First-principles data

| Crystal | Symmetry | Case | Functional | Remark | Result | expt. |
|---|---|---|---|---|---|---|
| zinc-blende GeSi | F-43m | (110)-oriented surface | r2SCAN+rVV10 | - | E_surf 1.58 J/m2 | - |
| CuTcO4 | Cmcm | - | r2SCAN+rVV10 | - | mass density 4.95 g/cm3; atomisation energy per atom 5.00 eV/atom | - |
| Zn2P2S6 | C2/m | - | an optimally tuned hybrid with spin-orbit coupling | - | computed energy gap 3.70 eV | band gap = 3.5 eV |
| HfFeSb | F-43m | - | DFT-r2SCAN | - | largest atom-resolved magnetic moment 1.52 μB; net magnetization 0.20 T; absolute value of the spin polarization at E_F 100 %; energetic preference for ferromagnetism over the lowest-lying alternative ordering 23 meV per magnetic atom | - |
| PrFe2P2 | I4/mmm | - | DFT-r2SCAN | 4f moments left out | net spin moment 0.00 Bohr magnetons per atom | - |
| MoSe2 doped to 10^16.77 cm⁻³ with niobium and grown at 440 °C with the anion chemical potential a fraction 0 of the way from the anion-poor to the anion-rich limit | - | - | r2SCAN | in holes, at the solubility limit | log10 of the doping limit per cubic centimeter 19.57 | - |
| Na2HfS3 | C2/m | - | the study of doping limits (r2SCAN, against HSE06's band edges) | - | p-type pinning energy relative to the VBM 0.47 eV; n-type doping limit below the conduction band minimum -0.14 eV | - |
| Sr2PdO3 | Immm | (001) surface | DFT-r2SCAN | - | E_surf 0.73 J/m2 | - |
| CsMgCl3 | R-3m | - | r2SCAN+rVV10 | - | mass density 3.27 g/cm3; ΔE vs. competing phases -27 meV/atom; atomisation energy per atom 3.66 eV/atom | CsMgCl3 (hexagonal, CsNiCl3 type, P63/mmc): density = 3.07 g/cm³ (single crystal, directly measured density) |
| RbBaSrPt | P3m1 | - | r2SCAN+rVV10 | - | heat of formation -0.45 eV/atom | - |
| Ba2ScRh3 | R-3m | (10-11)-oriented surface | DFT-r2SCAN | - | electron work function 2.11 eV | - |
| CaBeO2 | P3_121 | compare: mixture | DFT-PBEsol | - | volume V from the PBE functional revised for solids (PBEsol) 10.39 Å^3/atom; formation energy calculated with the PBEsol functional -2.901 eV/atom | - |
| doped AlGaAs2 layer (d = 1.22 µm, N = 1·10¹⁵ cm⁻³) | - | - | diode avalanche simulation with ionisation coefficients from HSE06-matched PBE bands and PBE phonons | - | voltage at breakdown 46.1 V | - |
| LaPt2In | P6_3/mmc | - | DFT-r2SCAN | - | mass density 12.13 g/cm3; ΔE vs. competing phases 5 meV/atom; atomisation energy per atom 5.45 eV/atom; density of states at the Fermi level 0.49 per eV per atom | - |
| GaP | - | - | DFT-r2SCAN | - | net spin moment 0.00 Bohr magnetons per atom | - |
| Pt2Bi3Sb | R-3 | - | r2SCAN+rVV10 | - | mass density 12.74 g/cm3; ΔE vs. competing phases 19 meV/atom; atomisation energy per atom 4.10 eV/atom; density of states at the Fermi level 0.23 per eV per atom | - |